At the r2SCAN level, Al2BN3 in P3m1 (at 6 GPa) shows a computed smallest direct gap of 5.302 eV. According to LDA (VWN), stishovite (SiO₂) (pressurized to 1.5 GPa) (remark: doubtful: it includes the strain energy of another functional's geometry) has an enthalpy relative to the Fd-3m structure of -103.7 meV/atom. At the MACE-MPA-0 (machine-learned potential) level, CdMg₆O₇ in #166 shows a bulk modulus of 146 GPa. At the PET-OMAD-S (machine-learned potential) level, Ge₇Si in #31 shows an elastic Debye temperature of 346.0 K. At the PBE level, SnRb₄O₄ in #2 (remark: doubtful) shows a hole mass (harmonic mean over directions) of 3.306 m_e. According to SevenNet-l3i5+D3(BJ) (machine-learned potential), Mo4SSe6Te in Pm has a bulk modulus of 47 GPa. At the MACE-MPA-0 (machine-learned potential) level, Pb₂SSe in #166 (pressurized to 2 GPa) shows a volume of 27.6 Å³ per atom. According to B3LYP, MoK₄CO₆ in #5 has a largest spin moment on one atom of 0.885 μB. At the PBE+U level, SnCrAgO₄ in #74 shows a magnetic moment of 0.00 μB per atom. At the rSCAN level, a two-dimensional (2D) nanosheet of Mo₂W₂S₅Se₃ (remark: doubtful) shows an electron affinity of 4.02 eV. At the HSE06@PBE level, BiSbTe₃ in #156 (pressurized to 2 GPa) shows a computed smallest direct gap of 0.356 eV. At the PET-OMat-S (machine-learned potential) level, Zn₂MgNi in #123 shows a formation energy of -0.15 eV per atom. According to SevenNet-0 (machine-learned potential), alpha-Si₃N₄ (uniaxially strained by -2% along [11̄00]) has a volume of 10.6 Å³ per atom. In the lab, unstrained Si3N4 (P31c) shows a volume of 10.49 Å³/atom (diffraction). At the r2SCAN level, ZrSiC₂ in #156 shows a computed band gap of 0.83 eV. According to WC, TaBiSr₂O₆ in #38 (ε_biax = -2% in the (010) plane) has a volume of 16.4 Å³ per atom. According to PBE+U, Al₁₆Pd₇Eu₆ in #225 has a lattice constant a of 13.05 Å. According to PET-OMat-S+D3(BJ) (machine-learned potential), GaSc₂N₃ in #71 (pressurized to 5 GPa) has a volume of 10.5 Å³ per atom. At the PBEsol level, hcp Ta in P63/mmc shows a volume of 18.2 Å³ per atom. Measurements on Ta (P-421m) find a volume of 18.44 Å³/atom (295 K, diffraction). According to PET-OMat-S (machine-learned potential), Ir2Cu in Fm-3m (at 20 GPa) has a volume of 14.2 Å³ per atom. According to GFN1-xTB (tight binding), GaAlPAs in #24 has an energy relative to the P-4m2 order of -17.75 meV/atom. According to PBEsol, AlBN₂ in #156 (ε_biax = -3% in the (0001) plane) (remark: without LO-TO splitting) has a highest zone-center phonon of 1030 cm⁻¹. At the rSCAN level, MnLi₂F₆ in #164 (ε_biax = +2% in the (0001) plane) shows a largest spin moment on one atom of 2.809 μB. At the PET-OMat-S (machine-learned potential) level, Bi₂YGd in #166 shows a volume of 32.4 Å³ per atom. At the MS2 level, SrAs₂O₆ in #162 shows an electron effective mass of 0.44 electron masses. According to SCAN, CdAgMg₂ in #225 has a formation energy of -0.23 eV per atom. At the PBEsol level, hexagonal Laves phase Fe₂Ti (uniaxially strained by +2.4% along [0001]) (remark: doubtful) shows a density of states within about 0.4 eV of the Fermi level of 1.190 states/eV per atom, a spin polarisation near the Fermi level of -7.27 % and a largest spin moment on one atom of 1.613 μB. When Fe2Ti (P63/mmc) is measured, the ordered moment is 1.4 μB (for Fe, the largest, on the 6h site, at 4 K). According to WC, Li2VNbO6 in R3 has a hole mass (harmonic mean over directions) of 2.486 m_e. According to PET-OMAD-S (machine-learned potential), Hf3ZrO8 in Amm2 (+0.5% uniaxial strain along [001]) has a volume of 11.0 Å³ per atom. At the MACE-MPA-0 (machine-learned potential) level, Ta₂HfO₆ in #139 shows a formation energy of -2.90 eV per atom. According to PET-OMat-S (machine-learned potential), Fe₃Mn in #12 (ε_biax = -1% in the (001) plane) has a volume of 10.8 Å³ per atom. At the PBEsol level, PbCo₆Sb in #123 shows a magnetic moment of 0.68 μB per atom. At the CHGNet 0.3.0 (machine-learned potential) level, HfTiO4 in P21 (remark: doubtful: it relaxed to a cell whose proportions differ from the given one's by over 8%) shows a volume of 11.5 Å³ per atom.